First-principles data

According to rSCAN, the (110) surface plane of cubic SrBa3 in Fm-3m, #225 (t_film = 10.3 Å) has a density of states within about 0.2 eV of the Fermi level of 1.275 states/eV per atom.

At the MACE-MPA-0 (machine-learned potential) level, the (100) surface plane of orthorhombic SnSiO4 in Pmn2_1, #31 (t_film = 5.9 Å) shows a surface energy of 0.58 J/m².

At the GGA-PBEsol level, the neutral gallium self-interstitial in trigonal GaIn3P2As2 in P3m1, #156 (32 atoms/cell) shows a largest shift of a host atom of 0.169 Å.

At the WC level, the (10-10) surface plane of trigonal MoTaN2 in P-3m1, #164 (t_film = 9.9 Å) (remark: doubtful: it includes the strain energy of another functional's geometry) shows a surface energy of 2.26 J/m².

According to DFT-LDA, orthorhombic FeCo in Cmmm, #65 has a net moment of 2.23 μB per atom. In experiments on FeCo (Pm-3m), the saturation moment per atom is 2.5 μB (0 K).

At the GGA-PBE level, the (11-20) surface plane of rhombohedral InScN2 in R-3m, #166 (t_film = 8.2 Å) shows a work function of 4.01 eV.

At the rSCAN level, Pb substituting for Cd (next to 8 Cd and 2 Sb) in Cd6SnSb in P4/mmm (16.7% Pb) shows a density of states within about 0.4 eV of the Fermi level of 0.421 states/eV per atom.

According to GGA-PBEsol, the (110) surface of CuAl3 in P4/mmm (7.9 Å film) has a mean distance to the nearest neighbour of 2.593 Å, a distance between the film's outermost nuclei of 6.159 Å and a shortest distance between two atoms of 2.475 Å.

At the AM05 level, alpha-Si3N4 in P31c shows a calculated widest gap near the Fermi level of 4.554 eV and a calculated gap between filled and empty levels of 4.554 eV. When it is measured, the optical gap is 5.6 eV (powder, diffuse reflectance edge).

According to GGA-PBE, silicon incorporated on the gallium sublattice (site 2 of 5) in trigonal Al3Ga5N8 in P3m1, #156 (1 of 15 replaced) has a substitution energy of 0.34 eV.

At the r²SCAN level, carbon incorporated on the phosphorus sublattice (site 2 of 3) in monoclinic Al2PAs in Pm, #6 (16.7% C substitution) shows a lattice constant a of 6.790 Å, a lattice constant b of 3.827 Å, a lattice constant c of 9.553 Å, a mean distance from the doped site to its 4 nearest neighbours of 2.010 Å and a change in volume per atom of -4.373 %.

According to DFT-LDA, the (110) surface plane of cubic Co2BeSi in Fm-3m, #225 (t_film = 7.5 Å) has a work function of 5.38 eV.

According to DFT-LDA, the (010) surface plane of orthorhombic Nb2AsP in Imm2, #44 (t_film = 6.8 Å) has a work function of 4.85 eV.

According to GGA-PBEsol, a neutral vacancy on the tantalum sublattice (next to 8 Ta) in cubic NbTa3 in Fm-3m, #225 (32 atoms/cell) has a mean outward shift of the defect site's first shell of neighbours of -0.133 Å and a largest shift of a host atom of 0.133 Å.

At the PET-OMat-S (machine-learned potential) level, sulfur incorporated on the nitrogen sublattice (site 2 of 6) in monoclinic InScYN3 in Cm, #8 (1 of 12 replaced) shows a substitution energy of 0.77 eV.

At the GGA-PBEsol level, molybdenum incorporated on the tungsten sublattice in monoclinic WMnO4 in P2/c, #13 (1 of 4 replaced) shows a lattice constant a of 4.718 Å, a lattice constant b of 5.699 Å, a lattice constant c of 4.972 Å, a mean distance from the doped site to its 6 nearest neighbours of 1.958 Å and a change in volume per atom of -0.751 %.